Computed values

DFT (PBE) gives MnZn3 in P4/mmm (+2.25% biaxial strain in the (100) plane) a volume of 14.1 Å³ per atom. Experiment gives unstrained MnZn3 (Pm-3m) a volume of 14.38 Å³/atom (diffraction).

DFT (PBE) gives intermetallic DyVPt$_2$ in No. 62 a volume of 18.5 Å³ per atom.

PET-OMat-S (machine-learned potential) predicts that Zr3NbC4 in R-3m (+2% biaxial strain in the (0001) plane) has a volume of 12.9 Å³ per atom.

MACE-MPA-0 (machine-learned potential) predicts that aluminum orthoniobate in No. 115 has a volume of 10.2 Å³ per atom.

DFT (r2SCAN) gives PbAl$_2$SnO$_6$ (lead aluminum tin oxide) in No. 155 a volume of 10.7 Å³ per atom.

rev-vdW-DF2 predicts that boron monoarsenide in No. 194 has a volume of 18.2 Å³ per atom. When BAs (F-43m) is measured, the volume is 13.63 Å³/atom (diffraction).

DFT (PBE) predicts that YSc$_2$InN$_4$ (yttrium scandium indium nitride) in No. 119 (biaxial ε$_∥$ = +1%, (001) plane) has a volume of 12.9 Å³ per atom.

DFT (PBE) predicts that ordered W$_{0.5}$Mo$_{0.5}$CoAl$_2$ in No. 25 (biaxial ε$_∥$ = +0.5%, (001) plane) (remark: not the ground state) has a volume of 14.0 Å³ per atom.

PET-OMat-S (machine-learned potential) predicts that TiSiC2 in P3m1 has a volume of 11.4 Å³ per atom.

PET-MAD-S 1.6 (machine-learned potential) gives ordered Mg$_{0.5}$Hg$_{0.25}$Zn$_{0.25}$O in No. 99 a volume of 11.4 Å³ per atom.

DFT (PBEsol) predicts that intermetallic LaOs$_3$Pb$_2$ in No. 191 (at p = 3 GPa) has a volume of 20.3 Å³ per atom.

SevenNet-0 (machine-learned potential) predicts that intermetallic Ir$_3$Ni$_3$Cd$_8$ in No. 12 (biaxial ε$_∥$ = +2.4%, (010) plane) has a volume of 18.0 Å³ per atom.

DFT (PBE) gives GaAlNAs in No. 156 (biaxial ε$_∥$ = -2%, (0001) plane) a volume of 16.4 Å³ per atom.

DFT (PBEsol) predicts that Fe$_2$CoNi$_3$B$_6$ (iron cobalt nickel boride) in No. 38 (biaxial ε$_∥$ = -1.5%, (010) plane) has a volume of 7.7 Å³ per atom.

PBE+D3(BJ) gives Sr$_3$Ga$_2$O$_5$Cl$_2$ in No. 139 a volume of 15.4 Å³ per atom. When Sr3Ga2O5Cl2 (P21) is measured, the volume is 18.25 Å³/atom (diffraction).

RPBE predicts that ordered Na$_{0.5}$Li$_{0.5}$SbF$_6$ in No. 166 has a volume of 18.7 Å³ per atom.

DFT (PBE) gives SrAgAs (strontium silver arsenide) in No. 194 a volume of 25.8 Å³ per atom. Measurements on SrAgAs (P63/mmc) find a volume of 24.55 Å³/atom (diffraction).

DFT (r2SCAN) predicts that tetragonal ZrOS in P4/nmm (-1.2% biaxial strain in the (110) plane) has a volume of 13.6 Å³ per atom. In the lab, unstrained ZrOS (P213) shows a volume of 15.40 Å³/atom (diffraction).

PBE+D3 gives calcium hydride bromide in No. 129 a volume of 19.6 Å³ per atom. In experiments on it, the volume is 19.62 Å³/atom (diffraction).

DFT (PBE) gives alpha-quartz SiO2 in P3121 a volume of 13.0 Å³ per atom. Measurements on it find a volume of 12.62 Å³/atom (diffraction).

MACE-MPA-0 (machine-learned potential) gives ordered In$_{0.5}$Ga$_{0.5}$As in No. 156 a volume of 26.8 Å³ per atom.

DFT (r2SCAN) gives PdNiSi in F-43m a volume of 14.2 Å³ per atom.

rev-vdW-DF2 predicts that WNbS$_4$ (tungsten niobium sulfide) in No. 187 has a volume of 18.6 Å³ per atom.

CHGNet 0.3.0 (machine-learned potential) gives Al2PSb in R3m (at 2 GPa) a volume of 23.7 Å³ per atom.